Relaxed structures from a DFT study of Rh on W's site in WO3 (P21/c)

They can include metastable forms and reference structures, such as a clean host or a free molecule. Learned potentials proposed many of the starting structures, and made any amorphous part.

A periodic cell (O120RhW39, charge +2, atomic moments summing to 0.9 μB), relaxed in r2SCAN with forces of up to 0.16 eV/Å left:
160
Lattice="5.0934 -10.3897 7.7434 -10.3788 -5.1948 -7.7494 5.4774 -10.3897 -7.7316" pbc="T T T"
Rh -3.66 -14.264 -13.672
O -3.753 -14.623 -11.694
O -0.989 -16.549 -11.561
O -6.281 -11.366 -11.578
W -3.744 -14.197 -9.957
O -2.582 -12.816 -9.966
O 0.031 -18.388 -9.909
O -2.569 -18.011 -9.93
W 1.547 -14.201 -9.944
O -5.262 -13.195 -9.914
O 0.023 -13.193 -9.907
O -2.236 -15.414 -9.477
O -7.514 -10.21 -9.478
W -1.055 -21.989 -9.394
O -2.228 -20.615 -9.447
W -1.057 -16.798 -9.397
O -4.837 -15.79 -9.423
O 0.456 -15.782 -9.399
W -6.354 -11.597 -9.397
W -1.049 -11.604 -9.398
O -4.834 -10.598 -9.408
O 0.458 -10.593 -9.39
O -2.235 -10.22 -9.431
O 1.531 -19.162 -7.778
O -3.751 -13.974 -7.829
O 1.529 -13.959 -7.772
O -3.762 -8.774 -7.767
O -1.133 -22.396 -7.671
O -1.146 -17.202 -7.691
O -6.444 -11.993 -7.689
O -1.132 -12.034 -7.694
O 4.114 -12.027 -7.676
O -6.42 -6.792 -7.672
O 5.228 -10.159 -6.178
O -0.057 -20.585 -6.059
W 1.465 -19.562 -6.072
O -2.697 -15.785 -6.052
O -0.099 -15.384 -6.084
W -3.845 -14.384 -6.12
W 1.419 -14.408 -6.077
O -2.663 -10.605 -6.059
O -0.046 -10.212 -6.072
W -3.814 -9.224 -6.07
W 1.428 -9.161 -6.073
O 2.618 -20.961 -6.027
O 2.599 -15.784 -6.041
O 5.205 -15.346 -6.034
O 2.662 -10.545 -6.043
O -5.356 -10.183 -6.05
O -7.971 -5.3 -6.024
O 0.39 -23.141 -5.597
W -1.279 -22.071 -5.559
O 0.357 -17.975 -5.567
O -2.311 -13.204 -5.562
O -4.914 -12.782 -5.61
O 0.384 -12.793 -5.551
O 5.659 -12.701 -5.616
O -7.619 -7.908 -5.582
O 0.38 -7.577 -5.581
O 2.984 -23.546 -5.486
O -2.324 -18.387 -5.545
O 2.972 -18.364 -5.54
W -1.175 -16.991 -5.525
W 4.123 -16.957 -5.522
O 2.968 -13.21 -5.481
W -6.441 -11.784 -5.533
W -1.151 -11.818 -5.533
W 4.058 -11.805 -5.519
O -2.302 -8.001 -5.541
O 2.982 -7.978 -5.53
O -4.883 -7.584 -5.525
W -6.367 -6.593 -5.532
W -1.176 -6.589 -5.534
O -3.919 -14.629 -3.958
O 1.385 -19.793 -3.902
O 1.373 -14.641 -3.922
O 6.666 -14.562 -3.926
O -3.873 -9.429 -3.921
O 1.386 -9.418 -3.925
O -3.904 -4.219 -3.922
O 4.116 -21.73 -3.807
O -1.215 -16.562 -3.82
O 4.076 -16.559 -3.814
O -6.452 -11.414 -3.813
O -1.212 -11.392 -3.831
O 4.084 -11.352 -3.821
O -1.196 -6.18 -3.829
W -3.925 -14.236 -2.26
W 1.362 -19.398 -2.193
W 6.639 -19.387 -2.201
O 5.115 -18.389 -2.156
O -2.774 -17.994 -2.189
O 2.518 -18.006 -2.18
O 7.813 -18.01 -2.183
W 1.355 -14.204 -2.22
W 6.632 -14.188 -2.21
O -0.168 -13.201 -2.169
O 5.113 -13.193 -2.158
O -2.775 -12.836 -2.2
O 2.519 -12.816 -2.22
W -3.921 -9.005 -2.213
W 1.348 -9.003 -2.216
O -0.173 -8.002 -2.17
O -2.761 -7.618 -2.19
O 2.517 -7.619 -2.197
W 1.343 -3.799 -2.21
O -0.176 -2.793 -2.165
O -2.768 -2.413 -2.2
O -0.174 -18.384 -2.136
O -5.436 -13.224 -2.104
O 8.147 -20.6 -1.677
W 4.033 -16.793 -1.651
O 0.248 -15.785 -1.669
O 5.551 -15.789 -1.681
O -2.445 -15.403 -1.665
O 2.856 -15.412 -1.696
W -1.256 -11.614 -1.656
W 4.022 -11.597 -1.655
O -5.019 -10.598 -1.672
O 0.252 -10.599 -1.681
O -2.429 -10.228 -1.698
O 2.849 -10.217 -1.695
W -1.249 -6.404 -1.657
O 0.266 -5.398 -1.688
O -2.42 -5.017 -1.707
W -1.25 -16.809 -1.649
O -5.02 -15.785 -1.639
O 1.331 -3.592 -0.055
O 6.614 -19.151 -0.034
O 1.341 -13.969 -0.04
O 6.605 -13.967 -0.035
O -3.878 -13.898 0.048
O 1.318 -8.772 -0.043
O 3.96 -17.198 0.06
O -1.336 -12.023 0.053
O 3.935 -12.015 0.05
O -1.313 -6.803 0.054
O 5.004 -10.178 1.645
O 2.398 -15.78 1.72
O 7.673 -15.764 1.749
O -0.298 -15.359 1.665
O 5.002 -15.365 1.676
W 1.257 -14.359 1.666
W 6.462 -14.298 1.68
O 2.399 -10.572 1.715
O -0.28 -10.169 1.676
W 1.235 -9.151 1.665
O 2.428 -5.343 1.744
W 1.254 -3.962 1.662
O 2.781 -13.177 2.202
O 0.192 -12.767 2.165
O 5.456 -12.748 2.154
W -1.338 -11.76 2.217
W 3.886 -11.735 2.206
O 2.77 -7.974 2.19
O 0.181 -7.566 2.174
O 6.46 -14.587 3.821
O 1.193 -9.415 3.823
O 3.896 -11.345 3.914
W 3.826 -11.603 6.098

A periodic cell (O48RhW15, charge +3, net moment 4 μB), relaxed in HSE06 with forces of up to 0.22 eV/Å left:
64
Lattice="0 -10.3897 0 10.5708 0 0.0118 5.0934 -5.1948 7.7434" pbc="T T T"
O 9.089 -1.529 0.02
O 9.421 -6.803 0.063
O 4.026 -1.497 0.098
O 6.724 -3.472 0.197
O 10.272 -10.004 1.46
Rh 1.12 -8.962 1.615
W 1.205 -3.935 1.642
W 6.475 -9.147 1.656
O 7.697 -5.441 1.661
O 5.027 -4.986 1.726
O 7.683 -10.567 1.774
O 4.98 -10.213 1.76
O 2.416 -5.327 1.768
O 10.299 -4.966 1.776
O 10.738 -2.272 1.946
O 2.746 -8.005 2.04
O 5.407 -7.573 1.989
O 2.832 -2.744 2.04
O 2.195 -10.581 2.127
O 8.076 -7.983 2.079
W 3.83 -6.594 2.145
W 6.534 -4.162 2.092
W 9.093 -1.452 2.137
W 9.189 -6.581 2.23
W 4.107 -1.5 2.229
O 10.776 -7.502 2.312
O 8.125 -2.896 2.335
O 5.6 -2.436 2.305
O 12.25 -10.143 3.214
O 9.266 -11.344 3.804
O 6.434 -9.219 3.796
O 11.75 -3.987 3.785
O 3.891 -11.488 3.907
O 3.882 -6.292 3.856
O 9.069 -6.243 3.929
O 6.516 -4.378 3.892
O 7.637 -12.814 5.454
W 6.405 -8.93 5.513
O 12.844 -7.701 5.527
W 11.703 -3.738 5.507
O 4.975 -13.196 5.571
O 10.208 -13.102 5.601
O 4.89 -7.942 5.632
O 12.911 -12.806 5.677
O 10.265 -7.996 5.733
O 7.603 -7.583 5.656
W 6.604 -3.839 5.714
O 10.641 -10.456 5.913
O 7.897 -10.211 5.858
O 10.525 -5.323 5.936
O 13.114 -5.078 5.88
W 9.135 -11.502 5.973
O 5.298 -10.541 5.952
W 14.366 -6.362 6.047
W 14.537 -11.731 6.087
O 13.202 -10.257 6.12
W 9.234 -6.548 6.094
O 5.239 -5.318 6.1
O 7.872 -5.029 6.104
W 11.891 -9.02 6.226
O 6.423 -13.742 7.632
O 11.652 -14.097 7.685
O 9.026 -11.812 7.679
O 6.385 -8.89 7.667

A periodic cell (O48RhW15, charge +2, net moment 1 μB), relaxed in HSE06 with forces of up to 0.14 eV/Å left:
64
Lattice="0 -10.3897 0 10.5708 0 0.0118 5.0934 -5.1948 7.7434" pbc="T T T"
O 9.168 -1.574 0.047
O 1.418 -8.768 0.114
O 3.904 -6.769 0.053
O 9.342 -6.798 0.112
O 4.044 -1.593 0.06
O 2.472 -10.548 1.635
O 10.343 -10.173 1.621
O 5.017 -4.974 1.634
W 6.444 -3.919 1.626
O 5.002 -10.179 1.734
W 6.51 -9.14 1.678
O 7.659 -5.354 1.713
O 10.305 -4.973 1.718
W 1.222 -3.955 1.659
O 7.753 -10.519 1.781
Rh 1.256 -9.075 1.844
O 2.449 -5.294 1.793
O 10.727 -2.316 2.049
O 8.06 -7.957 2.15
O 5.471 -7.561 2.079
O 10.819 -7.481 2.141
O 2.736 -2.658 2.136
W 3.969 -11.761 2.247
W 9.127 -11.818 2.21
O 2.795 -7.953 2.244
W 3.909 -6.571 2.209
W 9.039 -6.459 2.155
O 8.038 -2.829 2.192
O 5.493 -2.376 2.173
O 11.74 -9.429 3.805
O 6.458 -9.342 3.819
O 6.434 -4.246 3.783
O 11.744 -4.091 3.809
O 9.181 -11.457 3.907
O 3.918 -11.439 3.947
O 3.976 -6.191 3.904
O 9.188 -6.23 3.869
W 6.469 -8.997 5.528
W 11.761 -9.038 5.531
O 12.951 -7.714 5.536
W 6.481 -3.878 5.468
W 11.748 -3.803 5.525
O 7.651 -12.917 5.552
O 12.962 -12.878 5.631
O 4.968 -7.963 5.632
O 10.269 -7.983 5.594
O 7.672 -7.672 5.585
O 5.001 -13.196 5.673
O 10.248 -13.171 5.652
O 5.301 -10.556 6.034
O 7.879 -10.306 5.966
O 13.187 -10.324 6.041
O 10.586 -5.362 6.007
O 7.887 -5.111 6.028
O 13.17 -5.114 5.95
W 9.119 -11.622 6.088
W 14.452 -11.635 6.121
O 10.574 -10.562 6.052
W 9.163 -6.444 6.104
W 14.422 -6.413 6.094
O 5.309 -5.343 6.12
O 11.704 -14.063 7.715
O 6.435 -8.847 7.695
O 11.7 -8.776 7.676

A periodic cell (O48RhW15, charge +1, net moment 2 μB), relaxed in HSE06 with forces of up to 0.11 eV/Å left:
64
Lattice="0 -10.3897 0 10.5708 0 0.0118 5.0934 -5.1948 7.7434" pbc="T T T"
O 4.065 -1.61 0.036
O 9.179 -1.58 0.046
O 1.339 -8.741 0.132
O 3.932 -6.756 0.052
O 9.281 -6.759 0.068
O 2.51 -10.542 1.581
O 10.36 -10.205 1.643
W 6.532 -4.032 1.613
O 5.046 -10.198 1.719
W 6.535 -9.119 1.675
O 7.717 -5.37 1.685
O 5.031 -5.007 1.67
O 10.324 -4.971 1.743
W 1.232 -3.942 1.66
O 7.768 -10.505 1.755
Rh 1.262 -9.09 1.841
O 2.448 -5.287 1.77
O 5.439 -7.582 2.112
O 2.744 -2.661 2.12
O 10.723 -2.311 2.078
W 4.031 -11.798 2.218
W 9.124 -11.814 2.21
O 2.772 -7.931 2.213
O 8.032 -7.939 2.163
O 10.692 -7.575 2.225
W 3.906 -6.562 2.213
W 9.218 -6.567 2.229
O 8.039 -2.823 2.182
O 5.504 -2.431 2.17
O 6.469 -9.351 3.826
O 11.778 -9.433 3.804
O 6.478 -4.245 3.803
O 11.758 -4.102 3.813
O 9.14 -11.451 3.911
O 3.949 -11.44 3.917
O 3.933 -6.189 3.916
O 9.116 -6.172 3.927
W 6.45 -8.994 5.532
W 11.749 -9.024 5.523
O 12.927 -7.678 5.548
W 6.469 -3.867 5.486
W 11.738 -3.792 5.527
O 10.233 -13.168 5.629
O 7.634 -12.894 5.592
O 12.942 -12.856 5.604
O 4.946 -7.965 5.613
O 10.254 -7.979 5.563
O 7.646 -7.656 5.594
O 4.983 -13.203 5.655
O 5.314 -10.556 6.032
O 10.578 -10.565 6.019
O 7.889 -10.28 5.989
O 13.195 -10.291 5.995
O 10.588 -5.354 6.003
O 13.175 -5.085 5.98
W 9.109 -11.61 6.087
W 14.437 -11.619 6.103
W 9.145 -6.422 6.082
W 14.403 -6.408 6.091
O 5.307 -5.353 6.099
O 7.88 -5.083 6.091
O 11.701 -14.018 7.711
O 6.409 -8.824 7.694
O 11.698 -8.826 7.662

A periodic cell (O48RhW15, net moment 3 μB), relaxed in HSE06 with forces of up to 0.23 eV/Å left:
64
Lattice="0 -10.3897 0 10.5708 0 0.0118 5.0934 -5.1948 7.7434" pbc="T T T"
O 3.92 -6.808 0.037
O 3.971 -1.591 0.027
O 9.197 -1.61 0.032
O 1.435 -8.754 0.123
O 9.22 -6.711 0.054
O 10.433 -10.242 1.61
O 5.024 -5.04 1.635
W 6.456 -3.944 1.621
O 7.89 -10.451 1.738
O 5.179 -10.275 1.713
W 6.568 -9.141 1.661
O 2.427 -5.368 1.734
O 10.334 -4.968 1.728
W 1.277 -3.965 1.652
O 2.542 -10.555 1.773
Rh 1.27 -9.08 1.836
O 7.718 -5.281 1.759
O 5.417 -7.63 2.104
O 5.444 -2.437 2.083
O 10.741 -2.353 2.079
W 9.169 -11.809 2.212
W 3.85 -11.726 2.193
O 7.993 -7.877 2.175
O 10.646 -7.574 2.159
W 3.919 -6.578 2.212
W 9.188 -6.513 2.222
O 2.772 -2.801 2.162
O 8.019 -2.758 2.191
O 2.759 -7.932 2.266
O 6.5 -9.37 3.827
O 11.715 -9.404 3.819
O 6.408 -4.207 3.822
O 11.753 -4.158 3.829
O 3.938 -11.468 3.919
O 9.197 -11.437 3.917
O 3.962 -6.171 3.911
O 9.15 -6.156 3.938
W 6.465 -9.006 5.528
W 11.734 -9.008 5.536
O 12.922 -7.667 5.532
W 6.455 -3.849 5.506
W 11.748 -3.81 5.534
O 10.237 -13.18 5.624
O 7.627 -12.876 5.558
O 12.936 -12.858 5.581
O 4.953 -7.975 5.598
O 10.233 -7.969 5.59
O 7.638 -7.649 5.573
O 4.969 -13.201 5.721
O 5.305 -10.553 6.025
O 7.896 -10.284 5.992
O 13.182 -10.275 5.966
O 10.588 -5.358 6.045
O 13.186 -5.092 5.987
W 9.119 -11.625 6.081
W 14.418 -11.606 6.086
O 10.575 -10.564 6.051
W 9.132 -6.412 6.074
W 14.419 -6.421 6.083
O 5.312 -5.359 6.115
O 7.878 -5.064 6.055
O 11.732 -14.016 7.695
O 6.44 -8.828 7.685
O 11.703 -8.811 7.65

A periodic cell (O48RhW15, charge -1, net moment 2 μB), relaxed in HSE06 with forces of up to 0.20 eV/Å left:
64
Lattice="0 -10.3897 0 10.5708 0 0.0118 5.0934 -5.1948 7.7434" pbc="T T T"
O 4.019 -6.738 0.028
O 9.21 -6.742 0.031
O 3.957 -1.593 0.013
O 9.27 -1.583 0.021
O 1.328 -8.834 0.112
W 6.555 -3.875 1.637
O 7.744 -10.52 1.724
O 5.082 -10.227 1.718
W 6.543 -9.163 1.655
O 2.462 -5.345 1.716
O 7.736 -5.297 1.747
O 5.09 -5.013 1.744
O 10.358 -5.045 1.716
W 1.263 -3.974 1.655
O 2.489 -10.582 1.766
O 10.346 -10.284 1.78
Rh 1.28 -9.084 1.824
O 5.44 -7.613 2.141
O 10.627 -7.61 2.149
O 8.014 -2.714 2.087
O 5.399 -2.416 2.074
W 3.836 -11.717 2.191
W 9.276 -11.689 2.193
O 2.794 -7.905 2.154
O 7.986 -7.924 2.157
W 3.958 -6.545 2.206
W 9.183 -6.547 2.21
O 2.741 -2.796 2.162
O 10.693 -2.482 2.164
O 6.489 -9.388 3.84
O 11.792 -9.343 3.817
O 6.497 -4.132 3.84
O 3.914 -11.452 3.923
O 9.145 -11.45 3.926
O 3.92 -6.192 3.929
O 9.144 -6.192 3.931
O 11.776 -4.215 3.852
W 6.452 -9.005 5.536
W 11.754 -9.001 5.538
W 6.468 -3.837 5.529
W 11.736 -3.811 5.544
O 10.217 -13.198 5.594
O 12.909 -12.84 5.573
O 4.936 -7.994 5.586
O 10.223 -7.993 5.582
O 7.617 -7.638 5.572
O 12.909 -7.63 5.582
O 4.951 -13.21 5.686
O 7.611 -12.846 5.673
O 5.324 -10.581 6.032
O 10.62 -10.577 5.978
O 7.927 -10.253 6.006
O 13.209 -10.25 5.969
O 10.608 -5.388 6.041
O 7.911 -5.051 6.038
O 13.216 -5.058 6.023
W 9.137 -11.603 6.061
W 14.42 -11.615 6.068
W 9.136 -6.424 6.059
W 14.424 -6.405 6.067
O 5.348 -5.369 6.064
O 11.684 -8.828 7.645
O 11.689 -14.011 7.683
O 6.406 -8.822 7.684

A periodic cell (O48RhW15, charge -2, net moment 1 μB), relaxed in HSE06 with forces of up to 0.16 eV/Å left:
64
Lattice="0 -10.3897 0 10.5708 0 0.0118 5.0934 -5.1948 7.7434" pbc="T T T"
O 4.057 -6.708 0.034
O 3.972 -1.593 0.009
O 9.273 -1.582 0.031
O 2.506 -10.593 1.722
O 7.734 -10.539 1.719
O 5.096 -10.227 1.724
W 6.561 -9.15 1.659
O 2.443 -5.353 1.714
O 10.343 -5.021 1.721
W 1.271 -3.961 1.658
W 6.551 -3.875 1.692
O 10.342 -10.293 1.802
Rh 1.28 -9.084 1.789
O 7.713 -5.324 1.817
O 5.072 -5.018 1.812
O 10.617 -7.6 2.038
O 2.794 -7.905 2.095
O 7.998 -7.946 2.14
O 8.026 -2.736 2.097
O 5.409 -2.425 2.087
W 3.832 -11.695 2.163
W 9.276 -11.683 2.194
O 5.438 -7.624 2.158
W 3.95 -6.553 2.209
W 9.205 -6.542 2.19
O 2.745 -2.804 2.151
O 10.7 -2.477 2.173
O 6.503 -9.388 3.845
O 11.795 -9.283 3.812
O 9.126 -11.453 3.933
O 3.899 -11.433 3.904
O 9.208 -6.252 3.927
O 3.87 -6.232 3.941
O 11.778 -4.216 3.854
O 6.504 -4.088 3.934
W 6.453 -8.997 5.54
W 11.758 -9.016 5.534
W 11.732 -3.806 5.546
O 10.199 -13.214 5.597
O 12.875 -12.815 5.565
O 4.923 -8.009 5.588
O 10.209 -8.025 5.615
O 7.605 -7.628 5.576
O 12.885 -7.612 5.633
O 4.894 -13.198 5.654
O 7.606 -12.805 5.724
W 6.46 -3.813 5.657
O 10.64 -10.597 5.946
O 13.222 -10.23 5.929
W 14.431 -11.617 6.04
O 5.34 -10.587 6.025
O 7.948 -10.226 6.02
W 9.16 -6.427 6.047
O 5.341 -5.403 6.041
O 10.646 -5.405 6.041
O 7.965 -5.063 5.981
O 13.233 -5.029 6.033
W 9.135 -11.596 6.062
W 14.408 -6.408 6.07
O 6.4 -14.068 7.71
O 11.685 -14.005 7.684
O 11.68 -8.885 7.69
O 6.401 -8.815 7.684
O 14.265 -11.896 7.751

A periodic cell (O48RhW15, charge -3), relaxed in HSE06 with forces of up to 0.12 eV/Å left:
64
Lattice="0 -10.3897 0 10.5708 0 0.0118 5.0934 -5.1948 7.7434" pbc="T T T"
O 4.052 -6.701 0.016
O 9.171 -6.7 0.013
O 6.588 -3.72 0.008
O 3.96 -1.583 0.019
O 9.268 -1.59 0.02
O 7.72 -10.552 1.707
O 10.339 -10.304 1.744
O 5.095 -10.222 1.719
W 6.564 -9.141 1.657
O 2.443 -5.345 1.704
O 10.349 -5.027 1.719
W 1.272 -3.949 1.656
O 2.508 -10.587 1.756
Rh 1.284 -9.086 1.804
O 5.064 -5.022 1.847
W 6.559 -3.881 1.775
O 7.712 -5.354 1.856
O 2.796 -7.898 2.047
O 10.615 -7.61 2.03
O 8.007 -7.967 2.141
O 5.438 -7.628 2.15
O 8.032 -2.748 2.115
O 5.4 -2.418 2.102
W 3.837 -11.688 2.17
W 9.28 -11.665 2.164
W 3.939 -6.556 2.196
W 9.214 -6.543 2.19
O 2.74 -2.798 2.154
O 10.7 -2.484 2.163
O 6.506 -9.392 3.841
O 11.791 -9.261 3.835
O 11.782 -4.218 3.85
O 3.903 -11.417 3.914
O 9.157 -11.416 3.905
O 3.827 -6.269 3.936
O 9.237 -6.274 3.933
O 6.502 -4.07 3.966
W 6.456 -8.994 5.537
W 11.737 -3.806 5.543
O 4.867 -13.184 5.649
O 10.201 -13.22 5.591
O 7.621 -12.751 5.65
O 12.865 -12.805 5.562
W 11.744 -9.031 5.562
O 4.913 -8.03 5.58
O 7.593 -7.612 5.571
O 10.195 -8.039 5.655
O 12.862 -7.613 5.671
W 6.456 -14.178 5.761
O 10.644 -10.616 5.94
O 13.227 -10.227 5.943
W 9.112 -11.605 6.041
W 14.439 -11.617 6.041
O 5.352 -10.587 6.035
O 7.962 -10.194 6.016
W 14.401 -6.415 6.049
O 5.327 -5.438 5.981
O 10.659 -5.411 6.047
O 7.995 -5.058 5.964
O 13.235 -5.018 6.026
W 9.162 -6.421 6.051
O 6.43 -14.096 7.599
O 11.689 -13.997 7.681
O 6.403 -8.804 7.681

A periodic cell (O48RhW15, charge +3, net moment 2 μB), relaxed in HSE06 with forces of up to 0.24 eV/Å left:
64
Lattice="0 -10.3897 0 10.5708 0 0.0118 5.0934 -5.1948 7.7434" pbc="T T T"
O 9.084 -1.532 0.017
O 9.419 -6.799 0.065
O 4.029 -1.495 0.098
O 6.727 -3.468 0.192
O 10.272 -10.007 1.459
Rh 1.125 -8.971 1.617
W 1.205 -3.934 1.643
W 6.477 -9.145 1.657
O 7.699 -5.441 1.657
O 5.028 -4.985 1.722
O 7.681 -10.567 1.773
O 4.979 -10.211 1.763
O 2.416 -5.325 1.768
O 10.3 -4.963 1.779
O 10.739 -2.267 1.945
O 2.746 -8.004 2.045
O 5.407 -7.571 1.989
O 2.834 -2.741 2.039
O 2.195 -10.586 2.14
O 8.074 -7.982 2.08
W 3.831 -6.594 2.145
W 6.538 -4.162 2.081
W 9.094 -1.449 2.137
W 9.194 -6.584 2.234
W 4.112 -1.5 2.23
O 10.769 -7.506 2.31
O 8.126 -2.895 2.334
O 5.603 -2.436 2.303
O 12.254 -10.145 3.225
O 9.265 -11.344 3.805
O 6.433 -9.218 3.797
O 11.75 -3.982 3.785
O 3.897 -11.493 3.91
O 3.885 -6.288 3.855
O 9.066 -6.24 3.932
O 6.516 -4.38 3.886
O 7.634 -12.817 5.454
W 6.404 -8.929 5.514
O 12.842 -7.701 5.519
W 11.703 -3.737 5.507
O 4.976 -13.198 5.581
O 10.207 -13.101 5.601
O 4.888 -7.942 5.631
O 12.911 -12.805 5.679
O 10.263 -7.995 5.732
O 7.601 -7.582 5.658
W 6.601 -3.844 5.698
O 10.64 -10.456 5.914
O 7.896 -10.212 5.858
O 10.525 -5.321 5.935
O 13.113 -5.077 5.879
W 9.133 -11.503 5.973
O 5.298 -10.541 5.954
W 14.364 -6.363 6.046
W 14.536 -11.73 6.089
O 13.202 -10.256 6.118
W 9.234 -6.546 6.094
O 5.238 -5.32 6.1
O 7.87 -5.029 6.106
W 11.89 -9.019 6.221
O 6.428 -13.751 7.635
O 11.652 -14.096 7.686
O 9.023 -11.813 7.679
O 6.384 -8.889 7.667

A periodic cell (O48RhW15, charge +2, net moment 1 μB), relaxed in DD-RSH-CAM with forces of up to 0.14 eV/Å left:
64
Lattice="0 -10.3897 0 10.5708 0 0.0118 5.0934 -5.1948 7.7434" pbc="T T T"
O 3.894 -6.708 0.042
O 4.074 -1.541 0.035
O 9.163 -1.505 0.04
O 1.401 -8.798 0.123
O 9.352 -6.737 0.113
O 2.515 -10.524 1.6
W 6.431 -3.917 1.618
O 10.377 -10.209 1.685
W 6.517 -9.149 1.687
O 5.049 -5.003 1.664
W 1.223 -3.964 1.668
O 7.784 -10.49 1.843
O 5.032 -10.206 1.793
O 2.476 -5.261 1.849
O 7.682 -5.316 1.758
O 10.336 -4.992 1.764
Rh 1.284 -9.064 1.874
O 5.444 -7.589 2.026
O 10.697 -2.337 2.008
O 8.029 -7.921 2.094
O 10.776 -7.503 2.14
O 8.007 -2.808 2.137
O 2.72 -2.618 2.078
O 5.468 -2.401 2.136
W 3.97 -11.767 2.241
W 9.12 -11.833 2.206
O 2.78 -7.923 2.208
W 3.913 -6.574 2.203
W 9.02 -6.446 2.151
O 11.767 -9.387 3.816
O 6.455 -9.267 3.833
O 6.427 -4.189 3.784
O 11.747 -4.009 3.818
O 3.898 -11.493 3.932
O 9.183 -11.535 3.9
O 3.995 -6.251 3.892
O 9.163 -6.283 3.856
W 6.472 -8.996 5.539
W 11.769 -9.038 5.534
W 6.487 -3.876 5.465
W 11.754 -3.802 5.533
O 7.705 -12.976 5.589
O 10.326 -7.931 5.606
O 13.001 -7.771 5.582
O 7.721 -7.731 5.638
O 5.062 -13.143 5.713
O 10.309 -13.12 5.705
O 13.017 -12.942 5.696
O 5.022 -7.913 5.686
O 7.822 -10.367 5.913
O 10.527 -5.311 5.944
O 13.117 -5.176 5.889
O 5.237 -10.509 5.989
O 10.511 -10.509 6.008
O 13.134 -10.383 6.016
O 7.829 -5.164 5.998
W 9.11 -11.618 6.083
W 14.445 -11.633 6.128
W 9.16 -6.44 6.088
W 14.416 -6.408 6.093
O 5.252 -5.289 6.083
O 11.703 -14.152 7.729
O 6.438 -8.916 7.711
O 11.686 -8.833 7.676

A periodic cell (O48RhW15, charge +1, net moment 2 μB), relaxed in DD-RSH-CAM with forces of up to 0.12 eV/Å left:
64
Lattice="0 -10.3897 0 10.5708 0 0.0118 5.0934 -5.1948 7.7434" pbc="T T T"
O 3.893 -6.71 0.038
O 4.097 -1.554 0.02
O 9.157 -1.523 0.034
O 1.368 -8.763 0.149
O 9.304 -6.705 0.062
O 2.583 -10.478 1.599
W 6.535 -4.038 1.6
O 10.409 -10.259 1.688
W 6.541 -9.108 1.681
O 7.744 -5.334 1.699
O 5.068 -5.043 1.671
W 1.23 -3.933 1.669
O 7.819 -10.468 1.818
O 5.1 -10.243 1.783
O 2.482 -5.229 1.829
O 10.362 -5.004 1.797
Rh 1.284 -9.063 1.882
O 5.387 -7.623 2.043
O 10.679 -2.337 2.02
O 7.975 -7.891 2.104
O 7.994 -2.794 2.141
O 2.708 -2.601 2.052
O 5.464 -2.479 2.135
W 4.038 -11.807 2.217
W 9.103 -11.819 2.211
O 2.733 -7.866 2.219
O 10.617 -7.625 2.21
W 9.214 -6.563 2.224
W 3.903 -6.546 2.211
O 11.785 -9.402 3.822
O 6.467 -9.273 3.837
O 6.465 -4.226 3.801
O 11.753 -4.009 3.818
O 3.932 -11.51 3.91
O 9.155 -11.524 3.907
O 3.979 -6.219 3.902
O 9.083 -6.219 3.914
W 6.454 -8.995 5.54
W 11.756 -9.025 5.531
W 6.48 -3.875 5.473
W 11.747 -3.793 5.531
O 7.697 -12.965 5.596
O 10.312 -7.924 5.582
O 12.983 -7.742 5.577
O 5.056 -13.153 5.694
O 10.303 -13.113 5.694
O 13.004 -12.926 5.669
O 5.002 -7.911 5.662
O 7.698 -7.717 5.656
O 7.824 -10.346 5.933
O 10.523 -5.3 5.939
O 13.115 -5.154 5.911
O 5.248 -10.504 5.981
O 10.505 -10.509 5.997
O 13.138 -10.359 5.971
W 9.096 -11.611 6.081
W 14.432 -11.621 6.101
W 9.143 -6.424 6.075
W 14.401 -6.405 6.089
O 5.247 -5.295 6.088
O 7.818 -5.14 6.073
O 11.705 -14.108 7.721
O 6.4 -8.898 7.706
O 11.7 -8.86 7.657

A periodic cell (O48RhW15, net moment 3 μB), relaxed in DD-RSH-CAM with forces of up to 0.23 eV/Å left:
64
Lattice="0 -10.3897 0 10.5708 0 0.0118 5.0934 -5.1948 7.7434" pbc="T T T"
O 3.884 -6.762 0.029
O 9.222 -6.641 0.038
O 9.179 -1.55 0.015
O 3.974 -1.502 0.016
O 1.45 -8.801 0.173
O 5.086 -5.099 1.632
W 6.459 -3.952 1.607
O 10.474 -10.308 1.66
W 6.577 -9.142 1.666
W 1.279 -3.96 1.655
O 2.611 -10.492 1.839
O 7.948 -10.402 1.804
O 5.246 -10.326 1.768
O 2.486 -5.298 1.792
O 7.766 -5.225 1.804
O 10.389 -5.014 1.777
Rh 1.299 -9.064 1.895
O 5.362 -7.688 2.044
O 5.389 -2.491 2.021
O 10.687 -2.384 2.028
O 7.935 -7.824 2.112
O 10.572 -7.626 2.113
O 2.722 -2.732 2.101
W 9.146 -11.82 2.219
W 3.853 -11.709 2.191
W 3.922 -6.575 2.213
W 9.187 -6.517 2.215
O 7.959 -2.714 2.153
O 2.716 -7.858 2.275
O 11.689 -9.355 3.845
O 6.497 -9.293 3.835
O 6.373 -4.159 3.799
O 11.743 -4.075 3.834
O 3.953 -11.547 3.916
O 9.204 -11.517 3.917
O 4.013 -6.208 3.902
O 9.142 -6.231 3.929
W 6.472 -9.008 5.534
W 6.455 -3.851 5.473
W 11.754 -3.81 5.537
O 7.674 -12.944 5.575
O 12.986 -12.917 5.635
W 11.744 -9.002 5.552
O 5.008 -7.923 5.643
O 10.289 -7.919 5.649
O 7.692 -7.711 5.632
O 12.976 -7.722 5.551
O 10.292 -13.131 5.684
O 5.03 -13.155 5.768
O 7.833 -10.353 5.933
O 13.127 -10.338 5.91
O 13.138 -5.151 5.912
O 5.244 -10.502 5.974
O 10.504 -10.515 6.037
O 10.531 -5.308 5.987
O 7.818 -5.117 5.994
W 9.113 -11.627 6.082
W 14.413 -11.603 6.077
W 9.126 -6.405 6.065
W 14.421 -6.417 6.076
O 5.263 -5.301 6.092
O 11.731 -8.864 7.646
O 11.741 -14.106 7.701
O 6.432 -8.901 7.691
